Calculated properties

compound, symmetry, case, method, remark, result, measured
rock-salt zirconium carbide, -, -, PBE, -, density of states within about 0.2 eV of the Fermi energy 0.151 states/eV per atom; Fermi-surface average of vF 5.585 10⁵ m/s, -
WRu2, I4/mmm, -, PBEsol+SOC, -, density of states within about 0.2 eV of the Fermi energy 1.229 states/eV per atom; Fermi-surface average of vF 4.065 10⁵ m/s, -
TaTiC, "P3m1, No. 156", on the lattice of TaVC, TPSS, -, density of states within about 0.2 eV of the Fermi energy 0.820 states/eV per atom; Fermi-surface average of vF 3.129 10⁵ m/s, -
TiTaNbC₃, "I4mm, No. 107", -, PBEsol, -, density of states within about 0.2 eV of the Fermi energy 0.325 states/eV per atom; VRH shear modulus G 220.1 GPa; Hill Young's modulus EH 534.3 GPa; elastic modulus C11 599.3 GPa; elastic modulus C12 218.7 GPa; elastic modulus C13 120.2 GPa, -
rhombohedral antimony, "R3̄m, No. 166", at 1 GPa, PBEsol, doubtful, density of states within about 0.2 eV of the Fermi energy 0.103 states/eV per atom, -
γ-TiCu, "P4/nmm, No. 129", "+3% biaxial strain in the (001) plane, other dimensions held", LDA, -, density of states within about 0.2 eV of the Fermi energy 0.642 states/eV per atom; Fermi-surface average of vF 3.662 10⁵ m/s, -
B2 TiFe, -, -, PBEsol, -, density of states within about 0.2 eV of the Fermi energy 0.312 states/eV per atom; Fermi-surface average of vF 4.043 10⁵ m/s; VRH shear modulus G 101.7 GPa; Hill Young's modulus EH 262.9 GPa; elastic modulus C11 416.5 GPa; elastic modulus C12 107.6 GPa, "C11 310 GPa (B2 (CsCl type), ultrasonic resonance and velocity), C12 86 GPa (B2 (CsCl type), ultrasonic resonance and velocity)"
beta-lithium aluminide, "Fd3̄m, No. 227", -, optB86b-vdW, -, density of states within about 0.2 eV of the Fermi energy 0.170 states/eV per atom; Fermi-surface average of vF 5.320 10⁵ m/s; VRH shear modulus G 34.23 GPa; Hill Young's modulus EH 83.05 GPa; elastic modulus C11 70.50 GPa; elastic modulus C12 37.09 GPa, -
hcp yttrium, "P6₃/mmc, No. 194", at 4 GPa, PBE, -, density of states within about 0.2 eV of the Fermi energy 1.915 states/eV per atom; Fermi-surface average of vF 2.600 10⁵ m/s, -
ZrW2, Fd-3m, -1% biaxial strain in the (110) plane, PBEsol, -, density of states within about 0.2 eV of the Fermi energy 0.458 states/eV per atom; Drude plasma energy ħω_p averaged over directions 4.764 eV; direction-averaged ρλ 14.14 10⁻¹⁶ Ω m²; ΔE vs. the undeformed cell 4.109 meV per atom; ⟨σ∥⟩ (tension positive) -3.668 GPa, -
TiAg₃, "P4/mmm, No. 123", -, PBEsol, -, density of states within about 0.2 eV of the Fermi energy 0.806 states/eV per atom; Fermi-surface average of vF 3.880 10⁵ m/s; VRH shear modulus G 35.07 GPa; Hill Young's modulus EH 96.04 GPa; elastic modulus C11 172.1 GPa; elastic modulus C12 87.40 GPa, -
CsCl-type CoGa, -, -, LDA, -, density of states within about 0.2 eV of the Fermi energy 0.567 states/eV per atom; Fermi-surface average of vF 2.718 10⁵ m/s, -